PBE predicts that Ga<sub>4</sub>PAs<sub>3</sub> (R3m, no. 160) (biaxially strained by +0.5% in the (0001) plane) has a volume of 23.2 Å³ per atom.

r2SCAN predicts that NaLiO2 (P63/mmc) has a volume of 10.3 Å³ per atom.

PET-OMAD-S+D3(BJ) (machine-learned potential) gives Ga2B3P5 (Imm2) (+1.2% uniaxial strain along [001]) a volume of 14.2 Å³ per atom.

PBE gives Ti<sub>4</sub>CN<sub>3</sub> (Cmmm, no. 65) (+1.2% [001] uniaxial strain) a volume of 9.8 Å³ per atom.

PET-OMat-S (machine-learned potential) gives TaNbN<sub>2</sub> (P-6m2, no. 187) (+3% [11-20] uniaxial strain) a volume of 11.2 Å³ per atom.

PET-OMat-S (machine-learned potential) predicts that Ni<sub>4</sub>ZnAl<sub>3</sub> (P4/mmm, no. 123) has a volume of 12.0 Å³ per atom.

r2SCAN gives Cd<sub>2</sub>SO (P4/mmm, no. 123) (biaxially strained by -1% in the (110) plane) a volume of 16.6 Å³ per atom.

SevenNet-l3i5 (machine-learned potential) predicts that Hg2SeS (P-4m2) (-1.2% biaxial strain in the (100) plane) has a volume of 28.6 Å³ per atom.

LDA gives Ag<sub>3</sub>In<sub>4</sub> (I4/mmm, no. 139) (biaxially strained by -3% in the (001) plane) a volume of 19.3 Å³ per atom.

LDA predicts that LiNiAl2 (Fm-3m) has a volume of 12.0 Å³ per atom.

PET-OMAD-S (machine-learned potential) predicts that Ni<sub>5</sub>Ga<sub>3</sub> (Cmmm, no. 65) (-2% [001] uniaxial strain) has a volume of 11.4 Å³ per atom. Measurements on unstrained Ni5Ga3 (Cmmm) find a volume of 11.92 Å³/atom (diffraction).

PBE gives RhCo (P-6m2, no. 187) a volume of 12.8 Å³ per atom.

PET-OMat-S (machine-learned potential) gives AuCdIn<sub>8</sub> (C222, no. 21) a volume of 27.3 Å³ per atom.

PET-OMat-S (machine-learned potential) gives IrCuAl<sub>4</sub> (P4/mmm, no. 123) a volume of 17.0 Å³ per atom.

r2SCAN predicts that In2AlBi3 (P3m1) has a volume of 36.4 Å³ per atom.

PET-OMat-S (machine-learned potential) predicts that zinc-blende BP (-0.5% [111] uniaxial strain) has a volume of 11.7 Å³ per atom. When unstrained BP (F-43m) is measured, the volume is 11.77 Å³/atom (diffraction).

r2SCAN gives 19H-SiC (P3m1, no. 156) (biaxially strained by -0.5% in the (10-10) plane) a volume of 10.2 Å³ per atom. When unstrained SiC (P3m1) is measured, the volume is 10.34 Å³/atom (diffraction).

GFN1-xTB (tight binding) predicts that W<sub>2</sub>S<sub>3</sub>Se (P3m1, no. 156) (remark: doubtful: it relaxed to a cell whose proportions differ from the given one's by over 8%) has a volume of 17.4 Å³ per atom.

LDA predicts that NiCu (C2/m) (+2.4% uniaxial strain along [010]) has a volume of 10.5 Å³ per atom.

r2SCAN predicts that LaI3 (P63/m) has a volume of 41.1 Å³ per atom.

LDA gives VHI (P6<sub>3</sub>/mmc, no. 194) a volume of 21.5 Å³ per atom.

SCAN predicts that CoAg (P-6m2, no. 187) (spin polarisation off) has a volume of 13.6 Å³ per atom.

MACE-MPA-0 (machine-learned potential) predicts that anatase-type ZrO2 (I41/amd) has a volume of 15.0 Å³ per atom. When ZrO2 (P21/c) is measured, the volume is 11.73 Å³/atom (298 K, diffraction).

revPBE predicts that D03 Fe<sub>3</sub>Ga (Fm-3m, no. 225) (spin polarisation off) has a volume of 11.6 Å³ per atom. When Fe3Ga (Pm-3m) is measured, the volume is 12.67 Å³/atom (diffraction).